First-principles data

- Pb3CuGe5O14 (C2/c): DFT (r2SCAN) (remark: the magnetic order is undecided) maximum magnetic moment on an individual atom 0.68 μ_B, saturation magnetization 0.04 T, lowest energy among non-FM spin configurations, referenced to FM 0.0 meV per magnetic atom
- monoclinic Ag₃MnF₇ (Cm): r²SCAN+rVV10 maximum magnetic moment on an individual atom 2.46 μ_B, saturation magnetization 0.00 T, lowest energy among non-FM spin configurations, referenced to FM -1 meV per magnetic atom
- LiMn2Al8 (Cm): DFT (r2SCAN) maximum magnetic moment on an individual atom 2.55 μ_B, saturation magnetization 0.00 T, magnitude of the spin polarisation of the Fermi-level density of states 0.00 %, lowest energy among non-FM spin configurations, referenced to FM -62 meV per magnetic atom
- trigonal CoAl₂F₉ (P3̄m1): DFT (r2SCAN) maximum magnetic moment on an individual atom 3.13 μ_B, saturation magnetization 0.00 T, lowest energy among non-FM spin configurations, referenced to FM -5 meV per magnetic atom
- T′-phase La₂CuO₄: r²SCAN+rVV10 maximum magnetic moment on an individual atom 0.48 μ_B, saturation magnetization 0.00 T, lowest energy among non-FM spin configurations, referenced to FM -41 meV per magnetic atom; vs measured: La2CuO4 (Cmce): ordered moment 0.6 μB (for Cu, neutron diffraction)
- tetragonal U₂PdC₂ (I4/mmm): r²SCAN+rVV10 (remark: the magnetic order is undecided) maximum magnetic moment on an individual atom 1.33 μ_B, saturation magnetization 0.50 T, magnitude of the spin polarisation of the Fermi-level density of states 44 %, lowest energy among non-FM spin configurations, referenced to FM 0.0 meV per magnetic atom
- rhombohedral La₂BiMn₆Rh₇O₂₄ (R3̄): hybrid DFT (HSE06) maximum magnetic moment on an individual atom 3.29 μ_B, saturation magnetization 0.00 T, lowest energy among non-FM spin configurations, referenced to FM -15 meV per magnetic atom
- monoclinic La₃U₂O₁₀ (Cm): r²SCAN+U maximum magnetic moment on an individual atom 0.88 μ_B, saturation magnetization 0.05 T, lowest energy among non-FM spin configurations, referenced to FM 114 meV per magnetic atom
- hexagonal TiRhZn (P6₃/mmc): DFT (r2SCAN) maximum magnetic moment on an individual atom 0.29 μ_B, saturation magnetization 0.00 T, magnitude of the spin polarisation of the Fermi-level density of states 0.00 %, lowest energy among non-FM spin configurations, referenced to FM -6 meV per magnetic atom
- WMn16Rh15Si16 (Cm): DFT (r2SCAN) maximum magnetic moment on an individual atom 3.76 μ_B, saturation magnetization 1.04 T, magnitude of the spin polarisation of the Fermi-level density of states 6 %, lowest energy among non-FM spin configurations, referenced to FM 4 meV per magnetic atom
- monoclinic Ca₂TiIrO₆ (P2₁/c): DFT (r2SCAN) maximum magnetic moment on an individual atom 0.34 μ_B, saturation magnetization 0.00 T, lowest energy among non-FM spin configurations, referenced to FM -10 meV per magnetic atom
- Ba12Ru3VO28 (P1): DFT (r2SCAN) (remark: the magnetic order is undecided) maximum magnetic moment on an individual atom 0.80 μ_B, saturation magnetization 0.05 T, lowest energy among non-FM spin configurations, referenced to FM 1 meV per magnetic atom
- μ-Nb6Co7 (R-3m): DFT (PBEsol) (remark: the magnetic order is undecided) maximum magnetic moment on an individual atom 0.68 μ_B, saturation magnetization 0.08 T, magnitude of the spin polarisation of the Fermi-level density of states 21 %, lowest energy among non-FM spin configurations, referenced to FM 0.0 meV per magnetic atom
- tetragonal K₄U₃O₁₀ (I4/mmm): DFT (r2SCAN) maximum magnetic moment on an individual atom 0.92 μ_B, saturation magnetization 0.00 T, lowest energy among non-FM spin configurations, referenced to FM -7 meV per magnetic atom
- Sc3MoN4 (P2/c): r²SCANh maximum magnetic moment on an individual atom 1.17 μ_B, saturation magnetization 0.00 T
- monoclinic Pd₆Pt₃Cu (P2₁/m): DFT (r2SCAN) (remark: the magnetic order is undecided) maximum magnetic moment on an individual atom 0.27 μ_B, saturation magnetization 0.16 T, magnitude of the spin polarisation of the Fermi-level density of states 19 %, lowest energy among non-FM spin configurations, referenced to FM 1 meV per magnetic atom
- triclinic Lu₁₆Cu₁₅CoO₄₈ (P1̄): r²SCAN+U (remark: the magnetic order is undecided) maximum magnetic moment on an individual atom 1.75 μ_B, saturation magnetization 0.03 T, lowest energy among non-FM spin configurations, referenced to FM 0.0 meV per magnetic atom
- triclinic Ca₈AlCr₇F₄₀ (P1̄): r²SCAN+U (remark: the magnetic order is undecided) maximum magnetic moment on an individual atom 2.38 μ_B, saturation magnetization 0.04 T, lowest energy among non-FM spin configurations, referenced to FM -2 meV per magnetic atom
- NiNb2O6 (P42/mnm): r²SCAN+U maximum magnetic moment on an individual atom 1.70 μ_B, saturation magnetization 0.00 T, lowest energy among non-FM spin configurations, referenced to FM -4 meV per magnetic atom
- monoclinic Mg₃Ni₃MnO₈ (C2/m): r²SCAN+U maximum magnetic moment on an individual atom 2.65 μ_B, saturation magnetization 0.08 T, lowest energy among non-FM spin configurations, referenced to FM -64 meV per magnetic atom
- monoclinic Na₂MnO₂ (C2/c): DFT (r2SCAN) maximum magnetic moment on an individual atom 3.83 μ_B, saturation magnetization 0.00 T, lowest energy among non-FM spin configurations, referenced to FM -127 meV per magnetic atom
- orthorhombic LaNi₄Pt (Cmmm): DFT (r2SCAN) maximum magnetic moment on an individual atom 0.56 μ_B, saturation magnetization 0.23 T, magnitude of the spin polarisation of the Fermi-level density of states 54 %, lowest energy among non-FM spin configurations, referenced to FM 25 meV per magnetic atom
- triclinic VSi₁₅(CN₂)₈N₁₆ (P1): DFT (r2SCAN) (remark: the magnetic order is undecided) maximum magnetic moment on an individual atom 0.75 μ_B, saturation magnetization 0.02 T, lowest energy among non-FM spin configurations, referenced to FM 0.0 meV per magnetic atom
- Hg8Cd15TcSe16S8 (P1): r²SCAN+rVV10 maximum magnetic moment on an individual atom 3.15 μ_B, saturation magnetization 0.00 T, lowest energy among non-FM spin configurations, referenced to FM -7 meV per magnetic atom
- cubic Mn₃InN (Pm3̄m): DFT (PBEsol) maximum magnetic moment on an individual atom 1.35 μ_B, saturation magnetization 0.00 T, magnitude of the spin polarisation of the Fermi-level density of states 0.00 %, lowest energy among non-FM spin configurations, referenced to FM -13 meV per magnetic atom; vs measured: saturation moment per atom 0.618 μB (perovskite, ferromagnetic, per Mn atom)
- triclinic La₇Ga₁₆ZrO₃₆ (P1): DFT (r2SCAN) (remark: the magnetic order is undecided) maximum magnetic moment on an individual atom 0.08 μ_B, saturation magnetization 0.02 T
- monoclinic Tb₃Co₂Ge₄ (C2/m): DFT (r2SCAN) (remark: 4f moments left out) maximum magnetic moment on an individual atom 1.09 μ_B, saturation magnetization 0.00 T, magnitude of the spin polarisation of the Fermi-level density of states 0.00 %, lowest energy among non-FM spin configurations, referenced to FM -47.1 meV per magnetic atom
- orthorhombic MnFeB₂ (Pmc2₁): DFT (r2SCAN) maximum magnetic moment on an individual atom 2.45 μ_B, saturation magnetization 1.53 T, magnitude of the spin polarisation of the Fermi-level density of states 11 %, lowest energy among non-FM spin configurations, referenced to FM 56 meV per magnetic atom; vs measured: MnFeB2 (alloy, Pnma): saturation moment per atom 0.6816 μB (magnetometry)
- η-Ti₄Cu₂O: DFT (r2SCAN) (remark: the magnetic order is undecided) maximum magnetic moment on an individual atom 0.38 μ_B, saturation magnetization 0.28 T, magnitude of the spin polarisation of the Fermi-level density of states 23 %, lowest energy among non-FM spin configurations, referenced to FM 4 meV per magnetic atom
- monoclinic BiNi₂BP₂O₁₀ (P2₁/m): r²SCAN+U maximum magnetic moment on an individual atom 1.73 μ_B, saturation magnetization 0.00 T, lowest energy among non-FM spin configurations, referenced to FM -2 meV per magnetic atom
- tetragonal Mn₁₃Si₃ (P4mm): DFT (r2SCAN) (remark: the magnetic order is undecided) maximum magnetic moment on an individual atom 3.63 μ_B, saturation magnetization 0.00 T, magnitude of the spin polarisation of the Fermi-level density of states 0.00 %
- double perovskite Ca₂CrSbO₆: r²SCAN+U maximum magnetic moment on an individual atom 2.44 μ_B, saturation magnetization 0.30 T, lowest energy among non-FM spin configurations, referenced to FM 3 meV per magnetic atom; vs measured: ordered moment 2.6 μB (for Cr, low-temperature neutron powder diffraction), saturation moment per atom 0.235 μB (polycrystal, 2 K, magnetization)